First-principles data

* hauerite (manganese disulfide) (Pa3̄, no. 205): r2SCAN+rVV10 atomic volume 18.2 Å³ per atom; vs observed: volume = 18.76 Å³/atom (diffraction)